First-principles data

According to r2SCAN, Sr2Zr2N2S3 (C2/m, monoclinic) has an average volume per atom of 21.5 Å³/atom. According to r2SCAN, Zn2Ga3Ge5 (P-3m1, trigonal) has an average volume per atom of 20.4 Å³/atom. At the HSE06 level, Mg3BeO4 (P1) shows an average volume per atom of 8.8 Å³/atom. According to r2SCAN, rocksalt CrS has an average volume per atom of 16.1 Å³/atom. As measured, CrS (P63/mmc) has a volume of 14.81 Å³/atom (diffraction). At the r2SCAN level, Sr2Ga3Si4 (Ibam, orthorhombic) shows an average volume per atom of 21.8 Å³/atom. At the r2SCAN+rVV10 level, CuIn2GeO6 (P2_1/c, monoclinic) shows an average volume per atom of 10.8 Å³/atom. At the r2SCAN+rVV10 level, HoOBr (Pmmn, orthorhombic) shows an average volume per atom of 23.2 Å³/atom. According to r2SCAN, MgGeP2 (I-42d, tetragonal) has an average volume per atom of 22.1 Å³/atom. According to r2SCAN+U+rVV10, CrF3 (P6_322, hexagonal) has an average volume per atom of 10.8 Å³/atom. At the r2SCAN+rVV10 level, Pb3O2 (P4/nmm) shows an average volume per atom of 23.4 Å³/atom. According to r2SCAN, Mn3FeB16 (P2/m) has an average volume per atom of 7.2 Å³/atom. At the r2SCAN level, Li4InO2 (P-3m1, trigonal) shows an average volume per atom of 10.7 Å³/atom. According to r2SCAN, Hf2Zr2Mo3Mn5 (R-3m, rhombohedral) has an average volume per atom of 17.0 Å³/atom. At the r2SCAN+U+rVV10 level, Fe3Si4O12 (P-1, triclinic) shows an average volume per atom of 11.8 Å³/atom. At the r2SCAN+U level, Cr2VO5 (Cm, monoclinic) shows an average volume per atom of 10.9 Å³/atom. According to r2SCAN+rVV10, GeMo2O7 (Pnma) has an average volume per atom of 10.7 Å³/atom.